Calculated properties

compound, symmetry, case, method, remark, result, lab value
SnSr2GeF8, "P4mm, no. 99", at the lattice parameters of Ba2SnGeF8, r2SCAN+rVV10, -, average nearest-neighbor distance 2.218 Å; average first-shell bond length around the Sr site 2.712 Å, -
Zn3Cd2Se2Te3, "Cm, no. 8", -, Stillinger-Weber (force field), -, minimum optical phonon frequency ω_min at the Γ point (imaginary modes negative) 63.05 1/cm, -
Zr2LaNaO6, "P4/mmm, no. 123", -, revTPSS, -, electron effective mass 0.58 m0, -
B2 RuSc, -, -, PET-OMAD-S (machine-learned potential), -, Voigt–Reuss–Hill shear modulus 48.80 GPa; Young's modulus (Voigt–Reuss–Hill average) 131.3 GPa; stiffness matrix element C11 227.2 GPa; stiffness matrix element C12 98.07 GPa; stiffness matrix element C44 40.43 GPa; Poisson's ratio (Hill) 0.345, Young's modulus = 155 GPa (B2)
Sn2Sb2Te5, "R3m, no. 160", +2% (0001) biaxial strain, rev-vdW-DF2, -, total energy per atom referenced to zero strain 4.862 meV per atom; half-trace of the in-plane stress tensor (compression negative) 1.146 GPa, -
Ga2BAl3N6, "P31m, no. 157", +1% (0001) biaxial strain, LDA, -, electron effective mass 0.30 m0, -
GaLiAsCl, "I212121, no. 24", +1% (010) biaxial strain, PBE, -, lattice parameter a 6.020 Å; length of lattice vector b 5.965 Å; lattice constant c 10.64 Å; D_calc 3.252 g cm⁻³; average nearest-neighbor distance 2.426 Å; minimum first-shell distance around Ga 2.392 Å, -
SnNi4Lu, "F-43m, no. 216", "+1% biaxial strain in (001), no Poisson relaxation", PBE, -, electronic DOS in a window of about ±0.2 eV centered on the Fermi energy 0.877 states/eV per atom, -
niobium monophosphide, "I41md, no. 109", under an applied pressure of 5 GPa, PBEsol, -, calculated energy gap 0.00 eV, "NbP (I41md) at ambient pressure: band gap = 0 eV (a metal, no gap)"
Ga3InN3As, "P3m1, no. 156", -, r2SCAN+rVV10, -, volume 14.9 A^3/atom, -
dipotassium tritelluride, "Pnma, no. 62", "+2.25% biaxial strain in (001), no Poisson relaxation", PBEsol, "doubtful: the k-points may have missed a band edge, or a crossing of bands", calculated energy gap 0.69 eV, -
HgMgSe2, "P4/mmm, no. 123", under an applied pressure of 1.5 GPa, r2SCAN, -, volume 21.9 A^3/atom, -
Os2TaMgC4, "P4mm, no. 99", -, PET-OMAD-S (machine-learned potential), without LO-TO splitting, ω_max(Γ) 1213 1/cm, -
Al2GaIn5N8, "Cm, no. 8", -1.2% (001) biaxial strain, GFN1-xTB (tight binding), -, total energy per atom referenced to zero strain 1.899 meV per atom; half-trace of the in-plane stress tensor (compression negative) -1.657 GPa, -
WSnSe4, "P2/m, no. 10", -, rev-vdW-DF2, -, largest Sn–ligand distance in the first coordination shell 2.808 Å, -
Cu3AuO2, "R-3m, no. 166", under an applied pressure of 2.5 GPa, r2SCAN+D3(BJ), -, hole effective mass mh* harmonically averaged over directions 0.443 m0, -
TiHfSrBaO6, "F-43m, no. 216", under an applied pressure of 5 GPa, HSE06, -, calculated smallest valence-to-conduction band gap at the same k-point 4.097 eV, -
wurtzite indium monoarsenide, "P63mc, no. 186", -1% (0001) biaxial strain, PET-OMat-S+D3(BJ) (machine-learned potential), -, volume 28.2 A^3/atom, unstrained InAs (F-43m): volume = 27.79 Å³/atom (diffraction)
Ge3Si, "P-4m2, no. 115", -, r2SCAN, -, Voigt–Reuss–Hill shear modulus 59.16 GPa; Young's modulus (Voigt–Reuss–Hill average) 141.6 GPa; stiffness matrix element C11 164.9 GPa; stiffness matrix element C12 20.53 GPa; stiffness matrix element C13 47.80 GPa, -
MoW3Se4Te4, "Cm, no. 8", -0.8% (100) biaxial strain, MACE-MPA-0+D3(BJ) (machine-learned potential), -, volume 22.4 A^3/atom, -
Ni3TiGeSi3, "Pm, no. 6", +1.5% (001) biaxial strain, PBE, -, lattice parameter a 5.773 Å; length of lattice vector b 3.091 Å; lattice constant c 6.157 Å; D_calc 5.758 g cm⁻³; average nearest-neighbor distance 2.379 Å; minimum first-shell distance around Ge 2.377 Å, -
AlIn2AsSb2, "P3m1, no. 156", at the lattice parameters of Ga2AlAsSb2, PBE, -, electronic DOS in a window of about ±0.2 eV centered on the Fermi energy 0.039 states/eV per atom, -
Ca3O2Se, I4/mmm, -, vdW-DF-cx, -, E_f -2.61 eV/atom, -
SnOHCl, "Pmm2, no. 25", -, SevenNet-0 (machine-learned potential), -, E_f -1.04 eV/atom, -